Calculated properties

crystal; symmetry; case; method; remark; result; observed
TiNiLiO4; Imma; -; r2SCAN+U; -; "ρ_calc 4.17 g/cm^3; E_compound − E_competing phases 42 meV per atom"; -
In2O5P; P-1; -; HSE06; -; computed energy gap 3.45 eV; -
Pd5P2; C2/c; -; r²SCAN; -; "clean-limit coherence length (r2SCAN) 551 nm; r2SCAN London penetration depth λL in the clean limit 87 nm; r2SCAN-calculated λ × mean-squared phonon energy 123 meV²; ω_log 9.0 meV"; -
FeB2; Pnma; -; strained cells' stresses (r2SCAN); -; longitudinal elastic modulus (AMSET input) 667 GPa; -
Ba3IrO6; C2/m; -; an independent-particle absorption spectrum (r2SCAN, shifted to HSE06's gap); -; "long-wavelength birefringence in the independent-particle approximation 0.070; spread of the absorption onset energy E_onset between polarisations 0.07 eV; index of refraction n(λ → ∞) at the independent-particle level 2.27; independent-particle electronic dielectric constant 5.14; photovoltaic efficiency limit for an absorber thickness of 50 nm 7.6 %; computed absorption onset relative to the band gap 0.38 eV"; -
Co2BaGe2; I4/mmm; -; r²SCAN; -; "√⟨v_F²⟩ 3.91 10⁵ m/s; unscreened plasma frequency along a 2.01 eV; plasma frequency along the b axis 2.01 eV; intraband plasma frequency for c-axis polarisation 3.01 eV"; -
Na2PdSe2; Cmc21; -; r²SCAN; -; "lowest zone-center optical phonon frequency 26 cm⁻¹; ω_max(Γ) without LO-TO splitting 237 cm⁻¹"; -
L12 Al3Sc; -; -; r²SCAN; -; "majority-minus-minority spin polarisation of the current 0.00 %; ωp,min over all directions 5.94 eV; plasma frequency maximized over polarization directions 5.94 eV; resistivity–MFP product 13.2 10⁻¹⁶ Ω m²; best-axis ρλ product 13.2 10⁻¹⁶ Ω m²; ρ0λ along the worst transport axis 13.2 10⁻¹⁶ Ω m²"; -
In5Pd6Ba3; Immm; -; anisotropic Eliashberg theory in PBEsol; -; superconducting transition temperature from anisotropic Eliashberg theory 0.5 K; -
WSnO4; P213; -; r²SCAN; -; mean atomic volume 16.6 Å³/atom; WSnO4 (Pnna): volume 13.65 Å³/atom (diffraction)
BeHg2Te3; Cmc21; -; HSE06 with spin-orbit coupling; -; "m*_DOS,e (n side) 0.15 m_0; computed difference between the lowest direct and fundamental band gaps (E_dir − Eg) 0.00 eV"; -
HgY2O4; Fd-3m; (311) face; r²SCAN; -; surface energy γ 1.08 J/m^2; -
SnZrSe4; Imm2; -; a photodiode's simulation (drift-diffusion, with HSE06's gap and AMSET on r2SCAN's bands); -; "photodetector bandwidth 1.24 GHz; bandwidth-efficiency product (BEP) 1.24 GHz; J_sat 101.9 A/cm²; QE at 780 nm 100 %"; -
ordered Mg0.8Cd0.2S; R3m; -; HSE06; -; "lattice thermal conductivity (LTC) along the highest-LTC direction, HSE06-BTE, 300 K 19.30 W/(m K); HSE06 isotope effect P = κ_pure/κ_nat − 1 on the lattice thermal conductivity at 300 K 4.8 %"; -
ZrScN; P-6m2; -; r2SCAN, with independent particles; -; "extinction coefficient k of the film at 248 nm 1.34; film refractive index at 248 nm 2.06"; -
Ti5BaO11; P21/c; -; r2SCANh; -; mean atomic volume 11.8 Å³/atom; volume 11.77 Å³/atom (diffraction)
Al2Mg2Po5; P-3m1; -; HSE06; without spin-orbit coupling; computed energy gap 0.24 eV; -
Bi2Si3O9; P63/m; -; r²SCAN; -; "ρ_calc 5.56 g/cm^3; E_compound − E_competing phases 3 meV per atom; cohesive energy Ec 5.60 eV per atom"; -
BeGeP2; I-42d; -; strained cells' levels (r2SCAN, without spin-orbit coupling); -; conduction-band deformation potential 1.8 eV; -
Ta4ZrN; I4/mmm; -; r²SCAN; -; "ρ_calc 13.95 g/cm^3; E_compound − E_competing phases 15 meV per atom; cohesive energy Ec 7.69 eV per atom; N(EF) 0.76 per eV per atom"; -
BiZr; Cmcm; -; r²SCAN; -; "width of the spectral range with hyperbolic behavior 0.00 eV; CIE 1976 a,b chroma 4; CIELAB lightness 76; colour coordinate a* 0.00; b* 4; minimum plasma energy over polarizations 1.89 eV"; -
Ga5Mg2; I4/mmm; -; r²SCAN; -; "r2SCAN square-wire resistivity ρ (w = 8 nm, T = 300 K, any SOC correction included) 32.9 μΩ·cm; r2SCAN Drude scattering time τ of electrons at 300 K, including any SOC correction 12.2 fs; phonon contribution to the resistivity at 77 K from Ziman's formula with the r2SCAN functional and any spin-orbit coupling (SOC) correction 2.84 μΩ·cm; plasma energy ħω_p calculated with r2SCAN, including any SOC shift 4.90 eV; phonon-limited TCR at 300 K (r2SCAN, including any SOC correction) 0.358 % per K; ρ_max/ρ_min over crystal directions 2.12"; -
AuCu3-type In3Y; Pm-3m; -; r²SCAN; -; computed energy gap 0.00 eV; band gap 0 eV (a metal, no gap)
BiCd2O6As; Cmc21; -; HSE06, on the structure from r2SCAN; -; optical dielectric constant ε∞ calculated with HSE06 3.90; -